DFT results

mercury telluride [#154]; AM05; calculated VBM–CBM gap 0.34 eV [experiment: HgTe (F-43m): band gap 0 eV (a semimetal, at an unstated temperature)]
TaWCrN3 [P3m1]; MACE-MPA-0 (machine-learned potential); Hill-averaged shear modulus GH 120.9 GPa; VRH Young's modulus 317.9 GPa; stiffness matrix element C11 477.7 GPa; stiffness matrix element C12 200.5 GPa; stiffness matrix element C13 178.1 GPa; stiffness matrix element C33 511.2 GPa
tin monoxide [#216]; vdW-DF; structural energy difference relative to the Cmc21 form 287.3 meV/atom
GeSc2Te4 [R-3m]; rVV10; B0 34 GPa
CsCu₃S₂ [#164]; DFT (PBE); orientationally averaged effective hole mass (harmonic average) 0.751 m_e
A7 antimony, -1.2% biaxial strain parallel to (0001); PBE+D3 (remark: without LO-TO splitting); maximum zone-center phonon frequency (no LO-TO splitting) 147 cm-1 [experiment: unstrained Sb (rhombohedral beta-phase (grey arsenic type), R-3m): highest zone-centre phonon 149.2 cm⁻¹ (Raman spectroscopy)]
W3GeSi5 [Fmm2], +4.5% biaxial strain in the (001) plane, other dimensions held; PET-MAD-S 1.6 (machine-learned potential); elastic strain energy 71.68 meV/atom; half-trace of the in-plane stress tensor (compression negative) 17.13 GPa
Ag2CoAl [Fm-3m]; DFT (PBE); atomic volume 15.2 A^3/atom
Ge₅S₂Se₃ [#71], at 2 GPa; DFT (r2SCAN); atomic volume 20.4 A^3/atom
Pb₂TiMnO₆ [#123]; revPBE; magnetic moment 0.30 μB/atom
tetragonal lanthanum dicarbide [#139]; DFT (PBE); calculated VBM–CBM gap 0.00 eV [experiment: band gap 0 eV (a metal, no gap)]
HfSiCSn [#156]; rSCAN; N(E) within ~0.2 eV of EF 0.525 states/eV per atom; average Fermi velocity 3.023 10⁵ m/s
theta-Al₂Cu [#140], at 3 GPa; DFT (LDA); atomic volume 13.8 A^3/atom [experiment: Al2Cu (I4/mcm) at ambient pressure: volume 14.96 Å³/atom (diffraction)]
YNbCS [#160]; DFT (r2SCAN); unit-cell parameter a 3.457 Å; lattice constant c 18.45 Å; mass per unit volume 5.893 g/cm³; average nearest-neighbour interatomic distance 2.390 Å; minimum first-shell distance around S 2.619 Å; first-shell S bond distance (max.) 2.827 Å
palladium [#225]; DFT (r2SCAN); atomic volume 15.1 A^3/atom [experiment: volume 14.75 Å³/atom (diffraction)]
GaAlNP [#156], uniaxial strain ε = -2% along [112̄0]; DFT (PBEsol); lowest zone-center optical phonon frequency (negative if imaginary) 108.2 cm-1